Computed values

GW (G0W0@PBE) predicts that SnPtZr [F-43m, #216] has a calculated minimum direct band gap of 2.182 eV. r2SCAN gives SbNbO4 [Pna21] a cell length a of 5.565 angstrom, a lattice constant b of 4.937 angstrom, a c-axis length of 11.91 angstrom, a density of 5.657 g/cm³, a nearest-neighbor distance averaged over all atoms of 1.921 angstrom and a minimum distance from Sb to its nearest neighbors of 2.016 angstrom. When SbNbO4 (Pna21) is measured, a = 5.557, b = 4.932, c = 11.795 Å (diffraction, on the paper's own axes) and the density is 5.68 g/cm³ (stibiocolumbite, calculated from unit cell, X-ray).